{"formula": "InAlO3", "sg": "R3m", "case": "+2.4% (0001) biaxial strain", "xc": "DFT-PBEsol", "m_e* [m_e]": 0.25}
{"formula": "YLuP2O8", "sg": "I-4m2", "xc": "mBJ", "remark": "doubtful", "m_e* [m_e]": 2.95}
{"formula": "antifluorite Na2Se", "sg": "Fm-3m", "case": "at 1 GPa", "xc": "DFT-PBE", "m_e* [m_e]": 0.24}
{"formula": "zinc-blende ZnSe", "sg": "F-43m", "case": "+2.25% (001) biaxial strain", "xc": "mBJ", "m_e* [m_e]": 0.19, "measured": "unstrained ZnSe (F-43m): electron mass 0.16 m_e (298 K, density-of-states)"}
{"formula": "wurtzite ZnS", "case": "under an applied pressure of 5 GPa", "xc": "DFT-PBEsol", "m_e* [m_e]": 0.18, "measured": "ZnS (P63mc) at ambient pressure: electron mass 0.28 m_e (experimental value quoted from Madelung's 1992 compilation)"}
{"formula": "In2AlN3", "sg": "P-3m1", "case": "+1.2% uniaxial strain parallel to [0001]", "xc": "DFT-PBEsol", "m_e* [m_e]": 0.13}
{"formula": "rhombohedral BaTiO3", "sg": "R3m", "xc": "DFT (LDA)", "m_e* [m_e]": 0.77, "measured": "BaTiO3 (phase not stated): electron mass 10 m_e (smallest effective mass, slightly oxygen-deficient)"}
{"formula": "CsAuBr3", "sg": "I4/mmm", "case": "in the unit cell of CsAuI3", "xc": "DFT-PBEsol", "m_e* [m_e]": 0.42}
{"formula": "rock-salt BaTe", "case": "-2% (110) biaxial strain", "xc": "DFT-PBEsol", "remark": "doubtful", "m_e* [m_e]": 0.34}
{"formula": "GaBAsSb", "sg": "R3m", "xc": "DFT-PBEsol", "m_e* [m_e]": 0.29}
{"formula": "AlBN2", "sg": "P-4m2", "case": "strained +1.5% in shear between [001] and [100]", "xc": "DFT-r2SCAN", "m_e* [m_e]": 0.42}
{"formula": "K2PdC2", "sg": "P-3m1", "xc": "AM05", "m_e* [m_e]": 0.37}
{"formula": "Cd2BeSe3", "sg": "I-4m2", "xc": "DFT-PBEsol", "m_e* [m_e]": 0.11}
{"formula": "wurtzite ZnO", "sg": "P63mc", "case": "-0.8% biaxial strain in the (0001) plane", "xc": "DFT-PBE", "m_e* [m_e]": 0.15, "measured": "unstrained ZnO (hexagonal, P63mc): electron mass 0.27 m_e (300 K)"}
{"formula": "CaZn2P2", "sg": "P-3m1", "case": "-1% uniaxial strain parallel to [0001]", "xc": "RPBE+D3", "m_e* [m_e]": 0.34}
{"formula": "ordered Mg0.5Zn0.5Se", "sg": "P3m1", "xc": "DFT (LDA)", "m_e* [m_e]": 0.13}